First-principles data

Sc2S (scandium sulfide) (P4/nmm, no. 129) by r2SCAN-L => DOS near E_F (about ±0.2 eV) 0.772 states/eV per atom
intermetallic Ni2PdIn (P4/mmm, no. 123), in the Ni2AuIn lattice by DFT-PBEsol => DOS near E_F (about ±0.2 eV) 1.110 states/eV per atom, spin polarisation of the electronic states near the Fermi level -29.32 %, maximum local spin moment 0.193 Bohr magnetons
WIr2Cu (I4/mmm) by BEEF-vdW => DOS near E_F (about ±0.2 eV) 0.445 states/eV per atom, average electron speed at the Fermi level 5.760 10⁵ m/s
intermetallic AuSn (P-6m2, no. 187), in the AuAl lattice by DFT (r2SCAN) => DOS near E_F (about ±0.2 eV) 0.445 states/eV per atom
CaYCuSi (calcium yttrium copper silicide) (F-43m, no. 216) by hybrid DFT (HSE06) => DOS near E_F (about ±0.2 eV) 0.356 states/eV per atom, average electron speed at the Fermi level 5.260 10⁵ m/s, polycrystalline shear modulus in the Voigt-Reuss-Hill approximation 40.68 GPa, VRH Young's modulus 100.2 GPa, C11 108.7 GPa, C12 38.93 GPa
Sc3NiCu2 (Cmmm), at 2 GPa by DFT (r2SCAN) => DOS near E_F (about ±0.2 eV) 0.634 states/eV per atom
hexagonal MnCoGe (P63/mmc) by hybrid DFT (HSE06) => DOS near E_F (about ±0.2 eV) 0.296 states/eV per atom, spin polarisation of the electronic states near the Fermi level -17.69 %, maximum local spin moment 3.972 Bohr magnetons; vs observed: ordered moment = 2.4 μB (hexagonal Ni2In-type, for Mn, NMR)
intermetallic Zn2Al7 (P-31m, no. 162) by MS2 (remark: doubtful) => DOS near E_F (about ±0.2 eV) 0.350 states/eV per atom
intermetallic FeAu5 (Cmmm, no. 65) by DFT (LDA) => DOS near E_F (about ±0.2 eV) 1.049 states/eV per atom, spin polarisation of the electronic states near the Fermi level -70.94 %, maximum local spin moment 3.005 Bohr magnetons
La2Pd2SiAs (P-6m2, no. 187) by vdW-DF-cx => DOS near E_F (about ±0.2 eV) 0.539 states/eV per atom
TaRuSi (tantalum ruthenium silicide) (Cmcm, no. 63), in the TaCoSi lattice by HSEsol+SOC => DOS near E_F (about ±0.2 eV) 0.615 states/eV per atom
LiBeP (lithium beryllium phosphide) (P63/mmc, no. 194) by DFT-PBEsol => DOS near E_F (about ±0.2 eV) 0.054 states/eV per atom
intermetallic SrLi2Al3 (P6/mmm, no. 191) by SG4 => DOS near E_F (about ±0.2 eV) 0.406 states/eV per atom
Y3As2Bi (P-3m1, no. 164), +0.8% (0001) biaxial strain by DFT (LDA) => DOS near E_F (about ±0.2 eV) 0.196 states/eV per atom
HfTe (hafnium telluride) (Pnma, no. 62) by LDA (VWN) => DOS near E_F (about ±0.2 eV) 0.350 states/eV per atom
ScHfTi2O4 (scandium hafnium titanium oxide) (P2/m, no. 10) by MS2 => DOS near E_F (about ±0.2 eV) 0.525 states/eV per atom